Computed values

wurtzite MgTe by RPBE -> formation energy from the elements -0.90 eV/atom; vs measured: formation enthalpy -208 kJ/mol (powder, tabulated experimental enthalpy)